DFT results

formula & space group & system & functional & remark & result & lab value \\
\hline
rhombohedral FeNaS$_{3}$ & R$\bar{3}$, no. 148 & +2% (0001) biaxial strain & r2SCAN & - & calculated electronic band gap 0.00 eV & - \\
hexagonal CoRhTa & P6$_{3}$/mmc, no. 194 & +1.5% (0001) biaxial strain & HSE06 & without LO-TO splitting & maximum zone-center phonon frequency (no LO-TO splitting) 261 cm⁻¹ & - \\
tetragonal ordered Ba$_{0.5}$Sr$_{0.5}$SnN$_{2}$ & I$\bar{4}$, no. 82 & -1% strain applied along the [110] axis & PBEsol & doubtful & average electronic part of the relative permittivity 6.802; direction-averaged n(0) 2.608 & - \\
tetragonal BaLiSb$_{2}$Sc & I$\bar{4}$m2, no. 119 & - & PBEsol & - & compression modulus 37 GPa & - \\
monoclinic ordered AgGaS$_{0.5}$Se$_{1.5}$ & C2, no. 5 & - & HSE06 & - & highest zone-center phonon frequency of the computed cell 340.0 cm⁻¹ & - \\
tetragonal NbPdPtRh & I$\bar{4}$m2, no. 119 & - & r2SCAN & - & basal-plane resistivity due to electron-phonon scattering at room temperature 21.26 micro-ohm cm; phonon contribution to the c-axis resistivity at room temperature 19.54 micro-ohm cm; λ$_{e}$-ph 0.474; electron mean free path (EMFP) at room temperature 6.838 nm & - \\
monoclinic BrTeTl$_{3}$ & C2/m, no. 12 & - & r2SCAN+rVV10 & - & V/N 35.4 Å3/atom & - \\
trigonal C$_{5}$Si$_{2}$Ta$_{2}$Ti & P3m1, no. 156 & -1.5% (11$\bar{2}$0) biaxial strain & PBEsol & - & V/N 12.0 Å3/atom & - \\
PbCl2 & P21/m & +1% biaxial strain in the (100) plane & rMGGAC & - & calculated electronic band gap 4.08 eV & unstrained PbCl2 (orthorhombic, Pnma): band gap 4.88 eV (298 K) \\
tetragonal AlKS$_{2}$ & P$\bar{4}$m2, no. 115 & - & PET-OMAD-S (machine-learned potential) & doubtful: the cell is unstable against strain in DFT & elastic tensor component C$_{11}$ 79.30 GPa; elastic tensor component C$_{12}$ 8.57 GPa; elastic tensor component C$_{13}$ 27.26 GPa; elastic tensor component C$_{33}$ 89.02 GPa; elastic tensor component C$_{44}$ -35.23 GPa & - \\
NiNb2O6 & C2/m & - & HSE06 & - & electron effective mass m* 1.72 m0 & - \\
tetragonal Ag$_{2}$BeO$_{4}$Ti & I$\bar{4}$2m, no. 121 & - & SevenNet-l3i5 (machine-learned potential) & - & V/N 12.4 Å3/atom & - \\
Li2CdSiSe4 & I-42m & - & PBEsol & - & elastic tensor component C$_{13}$ 28.88 GPa; elastic tensor component C$_{33}$ 44.23 GPa; elastic tensor component C$_{44}$ 15.27 GPa; Poisson's ratio from the Hill-averaged bulk and shear moduli 0.330; polycrystalline longitudinal elastic wave velocity v$_{l}$ 3.714 km/s; transverse acoustic velocity v$_{T}$ in polycrystalline form 1.872 km/s & - \\
orthorhombic CdMg$_{5}$S$_{3}$Se$_{3}$ & Pmm2, no. 25 & - & PET-OMat-S (machine-learned potential) & - & V/N 19.9 Å3/atom & - \\
tetragonal PtS (platinum(II) sulfide) & P4$_{2}$/mmc, no. 131 & -0.5% strain applied along the [100] axis & WC & - & V/N 18.4 Å3/atom & unstrained PtS (P42/mmc): volume 18.36 Å³/atom (diffraction) \\
ZnCd5S4Te2 & P1 & - & PBEsol & without LO-TO splitting & maximum zone-center phonon frequency (no LO-TO splitting) 289 cm⁻¹ & - \\
tetragonal LiO (lithium peroxide) & P4$_{2}$/mnm, no. 136 & under 3 GPa pressure & LDA & without LO-TO splitting & maximum zone-center phonon frequency (no LO-TO splitting) 909 cm⁻¹ & LiO (P63/mmc) at ambient pressure: highest zone-centre phonon 790 cm⁻¹ (powder, Raman) \\
monoclinic CdCu$_{2}$SeSnTe$_{3}$ & Cm, no. 8 & - & HISS & - & V/N 28.6 Å3/atom & - \\
rhombohedral CaClSeTl & R3m, no. 160 & - & rVV10 & - & harmonic average of the effective mass of holes over crystal directions 0.637 m0 & - \\
trigonal ordered Si$_{0.5}$Ge$_{0.25}$Sn$_{0.25}$ & P3m1, no. 156 & - & PET-OMAD-S (machine-learned potential) & - & lowest Γ-point phonon frequency excluding acoustic modes (imaginary reported as negative) 30.41 cm⁻¹ & - \\
rhombohedral BGa$_{3}$P$_{4}$ & R3m, no. 160 & - & PBEsol & - & V/N 17.9 Å3/atom & - \\
monoclinic ordered Cd$_{0.5}$Zn$_{0.5}$Se$_{0.75}$Te$_{0.25}$ & Pm, no. 6 & applied [001]–[010] shear of +6.75% & r2SCAN & - & lowest Γ-point phonon frequency excluding acoustic modes (imaginary reported as negative) 34.90 cm⁻¹ & - \\
Ba3Hf2TiO9 & P-3m1 & - & SevenNet-0 (machine-learned potential) & without LO-TO splitting & maximum zone-center phonon frequency (no LO-TO splitting) 757 cm⁻¹ & - \\
CaPbSeO6 & P312 & - & HSE06 & - & calculated electronic band gap 3.32 eV & - \\
calcium titanate-type magnesium aluminate & - & -0.5% strain applied along the [001] axis & r2SCAN & - & elastic strain energy 0.253 meV per atom; uniaxial normal stress (compression negative) -1.910 GPa & - \\
cubic perovskite barium metasilicate & - & - & LDA & - & ε$_{s}$ 57.2 & BaSiO3 (P212121): static permittivity 11.1 (polycrystal, 92.4% dense, Hakki-Coleman resonator) \\
orthorhombic AlGaZr & Pmma, no. 51 & - & v2-sregTM & - & density of states N(E) averaged over approximately E$_{F}$ ± 0.2 eV 0.337 states/eV per atom & - \\
tetragonal AsGeOs$_{2}$Y & I4mm, no. 107 & - & SG4 & - & V/N 17.4 Å3/atom & - \\
tetragonal AgIK$_{2}$O & P4/mmm, no. 123 & - & SevenNet-l3i5 (machine-learned potential) & - & E$_{form}$ -1.03 eV atom⁻¹ & - \\
tetragonal ordered Ti$_{0.5}$Zr$_{0.5}$Cu & P4mm, no. 99 & - & MACE-MPA-0 (machine-learned potential) & - & lowest Γ-point phonon frequency excluding acoustic modes (imaginary reported as negative) 129.8 cm⁻¹ & - \\
trigonal HfSe$_{2}$SnTe$_{2}$ & P$\bar{3}$m1, no. 164 & - & r2SCAN+D3(BJ) & - & E$_{form}$ -0.71 eV atom⁻¹ & - \\
trigonal AgCs$_{2}$I$_{6}$La & P$\bar{3}$m1, no. 164 & - & PET-MAD-S 1.6 (machine-learned potential) & - & elastic tensor component C$_{11}$ 20.05 GPa; elastic tensor component C$_{12}$ 7.59 GPa; elastic tensor component C$_{13}$ 4.65 GPa; elastic tensor component C$_{33}$ 23.13 GPa; elastic tensor component C$_{44}$ 0.28 GPa & - \\